When unstrained CuAlO2 (rhombohedral delafossite, R-3m) is measured, the highest zone-centre phonon is 767.2 cm⁻¹ (Raman spectroscopy). delafossite cuprous aluminate (R-3m, No. 166) (-0.8% [11-20] uniaxial strain) was studied in PBEsol (remark: without LO-TO splitting), where its top optical phonon equals 754 cm⁻¹. Pd3Ge2 (P-3m1) was studied in PET-MAD-S 1.6 (machine-learned potential) (remark: without LO-TO splitting), where its top optical phonon equals 219 cm⁻¹.